{"formula": "ruthenium diselenide", "sg": "No. 205", "xc": "revPBE", "mean atomic volume [Å³/atom]": 18.2, "experiment": "volume = 17.41 Å³/atom (diffraction)"}
{"formula": "HfCrFe2", "sg": "No. 123", "case": "-2.4% uniaxial strain along [001]", "xc": "PET-MAD-S 1.6 (machine-learned potential)", "mean atomic volume [Å³/atom]": 12.8}
{"formula": "ordered Al0.5Ga0.5Sb", "sg": "No. 115", "xc": "PET-OMAD-S (machine-learned potential)", "mean atomic volume [Å³/atom]": 28.8}
{"formula": "Ge2SSe", "sg": "R-3m", "xc": "GGA-PBEsol", "mean atomic volume [Å³/atom]": 20.2}
{"formula": "Tl2PbSnIBr5", "sg": "Pmmm", "xc": "GGA-PBEsol", "mean atomic volume [Å³/atom]": 39.4}
{"formula": "Cs2SnCl3I3", "sg": "No. 160", "xc": "GGA-PBE", "mean atomic volume [Å³/atom]": 43.0}
{"formula": "TiIrO4", "sg": "No. 14", "case": "-1.5% uniaxial strain along [001]", "xc": "GGA-PBEsol", "mean atomic volume [Å³/atom]": 10.5}
{"formula": "NaAgO", "sg": "No. 139", "case": "started as I-4m2", "xc": "GGA-PBE", "mean atomic volume [Å³/atom]": 17.9, "experiment": "volume = 17.43 Å³/atom (diffraction)"}